Simulation summary

Au [Fm-3m]
functional: DFT-PBE
bulk modulus K: 140 GPa
experiment: bulk modulus 173.2 GPa (fcc, 293 K)

rhombohedral Hf$_{2}$InLiO$_{6}$ [R3, #146]
functional: SevenNet-0 (machine-learned potential)
bulk modulus K: 107 GPa

trigonal AlAs$_{3}$GaIn [P3m1, #156]
functional: DFT (r2SCAN)
bulk modulus K: 68 GPa

trigonal MoS$_{3}$SeTi [P3m1, #156]
functional: GFN1-xTB (tight binding)
remark: doubtful: it relaxed to a cell whose proportions differ from the given one's by over 8%
bulk modulus K: 52 GPa

MgCoO2 [Pmn21]
functional: rigid-ion Morse (force field)
remark: not the ground state
bulk modulus K: 117 GPa

trigonal AlGaInP$_{3}$ [P3m1, #156], fixed InGaAlAs$_{3}$ cell
functional: PET-MAD-S 1.6 (machine-learned potential)
bulk modulus K: 47 GPa

rhombohedral CsLiNb$_{2}$O$_{6}$ [R3, #146]
functional: MACE-MPA-0+D3(BJ) (machine-learned potential)
bulk modulus K: 49 GPa

GeTi2C2Sn [P3m1]
functional: PET-MAD-S 1.6 (machine-learned potential)
bulk modulus K: 118 GPa

Li5Cl4Br [I4/mmm]
functional: DFT-PBEsol
bulk modulus K: 33 GPa

tetragonal HfSe$_{8}$Si$_{2}$Zr [I$\bar{4}$m2, #119]
functional: MACE-MPA-0 (machine-learned potential)
bulk modulus K: 50 GPa

Y4InN5 [R-3m]
functional: PET-OMat-S (machine-learned potential)
bulk modulus K: 154 GPa

cubic Fe$_{3}$Ta [Fm$\bar{3}$m, #225]
functional: DFT-PBE
bulk modulus K: 213 GPa

rhombohedral GeSi$_{9}$ [R3m, #160]
functional: Tersoff (force field)
bulk modulus K: 95 GPa

monoclinic CN$_{7}$Nb$_{8}$ [C2/m, #12]
functional: PET-OMAD-S (machine-learned potential)
bulk modulus K: 296 GPa

orthorhombic AsOsP [Pmn2$_{1}$, #31]
functional: MACE-MPA-0 (machine-learned potential)
bulk modulus K: 204 GPa

trigonal AlBiGaSb [P3m1, #156]
functional: DFT-PBE
bulk modulus K: 41 GPa

tetragonal KNa$_{2}$PS$_{4}$ [I$\bar{4}$2m, #121]
functional: DFT-PBE
bulk modulus K: 23 GPa

Ag2Se [I4/mmm]
functional: SevenNet-0 (machine-learned potential)
remark: doubtful
bulk modulus K: 54 GPa

rock-salt InP
functional: DFT-PBEsol
bulk modulus K: 85 GPa
experiment: bulk modulus 130 GPa (6-coordinate, high-pressure phase)

cubic Cu$_{3}$IrN [Pm$\bar{3}$m, #221]
functional: SevenNet-0 (machine-learned potential)
bulk modulus K: 193 GPa

Cu4CoPtNi2 [P4/mmm]
functional: MACE-MPA-0 (machine-learned potential)
bulk modulus K: 164 GPa

cubic PtW$_{3}$ [Pm$\bar{3}$m, #221]
functional: DFT (LDA)
bulk modulus K: 346 GPa

trigonal AuNiSbSn [P3m1, #156]
functional: PET-OMat-S (machine-learned potential)
bulk modulus K: 91 GPa

hexagonal AsB [P6$_{3}$mc, #186], fixed BP cell
functional: DFT-PBEsol
bulk modulus K: 262 GPa
experiment: unstrained AsB (zinc blende, F-43m): bulk modulus 148 GPa

wurtzite InAs [P63mc]
functional: PBE+D3(BJ)
bulk modulus K: 54 GPa
experiment: InAs (F-43m): bulk modulus 58 GPa (300 K)

rock-salt LaN [Fm$\bar{3}$m, #225]
functional: DFT-PBEsol
bulk modulus K: 129 GPa
experiment: bulk modulus 135 GPa (rocksalt (B1), powder, 300 K, high-pressure XRD)

rhombohedral AlAs$_{3}$Ga$_{6}$Sb$_{4}$ [R3m, #160]
functional: PET-OMat-S (machine-learned potential)
bulk modulus K: 50 GPa

tetragonal KLiO [I4/mmm, #139]
functional: DFT-PBEsol
bulk modulus K: 30 GPa

InAlSb2 [R3m]
functional: DFT-PBEsol
bulk modulus K: 48 GPa

delta-NNb, fixed HfN cell
functional: DFT-PBEsol
remark: doubtful
bulk modulus K: 220 GPa
experiment: unstrained NNb (Fm-3m): bulk modulus 292 GPa (single crystal, from measured single-crystal elastic constants)

trigonal Al$_{2}$GaP$_{3}$ [P3m1, #156]
functional: SevenNet-0 (machine-learned potential)
bulk modulus K: 80 GPa

cubic Hg$_{4}$S$_{3}$Se [P$\bar{4}$3m, #215]
functional: PBEsol+D3(BJ)
bulk modulus K: 63 GPa